Sn₂Ge₂SeTe₃ (Cm, monoclinic) | HSE06@PBE | computed electronic band gap: 0.51 eV
MoSSe (P6̄m2, hexagonal), +1.6% equibiaxial strain in (0001), other strain components zero | PBE+SOC | computed electronic band gap: 0.36 eV; vs experiment: MoSSe (Janus 1H monolayer, P3m1): optical gap = 1.75 eV (monolayer, 77 K, photoluminescence)
In₂GaP₂Sb (P3m1, trigonal) | PBE+D3(BJ) | computed electronic band gap: 0.00 eV
ordered Sn₀.₅Si₀.₅O₂ (Cmmm, orthorhombic), under +4.5% shear between [010] and [100] | GW (G0W0 from PBE) | computed electronic band gap: 4.16 eV
Sc3V3Bi2 (Amm2), at 2 GPa | optB88-vdW (remark: doubtful) | computed electronic band gap: 0.00 eV
LiLaVO4 (P4/nmm), spins ferromagnetic | PBEsol+U (remark: doubtful: it relaxed to a cell whose proportions differ from the given one's by over 8%) | computed electronic band gap: 0.68 eV
LuZn₃PAs₂ (P6̄m2, hexagonal), +1% uniaxial strain parallel to [0001] | PBEsol+U | computed electronic band gap: 0.80 eV
ZrSi3O8 (Fmm2), -3% uniaxial strain along [001] | HSE06@PBE | computed electronic band gap: 6.58 eV
AgLi₂CuS₂ (P6̄m2, hexagonal), 12 GPa | HSEsol | computed electronic band gap: 1.02 eV
TiRhAl₂ (I4/mmm, tetragonal), in the TiCoAl₂ lattice | DFT-LDA | computed electronic band gap: 0.00 eV
TaRu₂ (Fd3̄m, cubic) | GGA-PBEsol | computed electronic band gap: 0.00 eV
Na₂Si₂O₅ (P4/mmm, tetragonal), -0.5% isotropic strain within the (100) plane | HSEsol | computed electronic band gap: 2.80 eV